{"compound": "Mn₃WO₆", "space_group": "No. 148", "system": "-1.5% strain along [112̄0], no Poisson relaxation", "method": "HSE06", "remark": "not the ground state", "highest spin moment of any atom [μ_B]": 4.556, "measured": "unstrained Mn3WO6 (Ni3TeO6-type, R3): ordered moment 4.2 μB (for Mn, 5 K, neutron powder diffraction)"}
{"compound": "Cr₂PdTe₆", "space_group": "No. 162", "system": "under uniaxial strain of +1% in the [112̄0] direction", "method": "HSE12s", "highest spin moment of any atom [μ_B]": 3.313}
{"compound": "La₂Mn₂O₅", "space_group": "No. 55", "system": "+3% [001]/[010] shear strain", "method": "vdW-DF2", "highest spin moment of any atom [μ_B]": 3.363}
{"compound": "IrIn₂BiO₈", "space_group": "No. 65", "system": "biaxially strained by -0.8% in the (001) plane", "method": "r²SCAN", "highest spin moment of any atom [μ_B]": 1.144, "elastic strain energy [meV/atom]": 1.609, "average in-plane stress (tensile positive) [GPa]": -2.229}
{"compound": "CdMnS₂", "space_group": "No. 8", "system": "biaxially strained by -0.5% in the (100) plane", "method": "LDA", "highest spin moment of any atom [μ_B]": 4.250}
{"compound": "LaFeO₃", "space_group": "No. 167", "system": "AFM ↑↓↑↓", "method": "HSEsol", "highest spin moment of any atom [μ_B]": 3.864, "measured": "LaFeO3 (orthorhombic perovskite, Pnma): ordered moment 4.6 μB (for Fe)"}
{"compound": "Eu₂SnSeTe₂", "space_group": "No. 71", "method": "PBEsol", "highest spin moment of any atom [μ_B]": 6.595}
{"compound": "RbMnSb", "space_group": "No. 129", "method": "PBEsol+U+SOC", "highest spin moment of any atom [μ_B]": 4.370, "maximum absolute local orbital moment [μ_B]": 0.024, "measured": "ordered moment 4.22 μB (for Mn, at 9.9 K, by neutron diffraction)"}
{"compound": "NpOSe", "space_group": "No. 129", "method": "PBEsol", "highest spin moment of any atom [μ_B]": 3.183}
{"compound": "LiCrS₂", "space_group": "No. 164", "system": "constrained to the LiCrSe₂ lattice", "method": "r²SCAN0", "highest spin moment of any atom [μ_B]": 3.178, "measured": "unstrained LiCrS2 (P-3m1): ordered moment 2.26 μB (powder, for Cr, neutron diffraction)"}
{"compound": "ordered FrNiBr₁.₅Cl₁.₅", "space_group": "No. 166", "system": "constrained to the Fr₂Pd₂Br₃Cl₃ lattice", "method": "r²SCAN", "highest spin moment of any atom [μ_B]": 1.667}
{"compound": "MgMn2Cl6", "space_group": "C2/m", "method": "r²SCAN", "remark": "not the ground state", "highest spin moment of any atom [μ_B]": 4.568}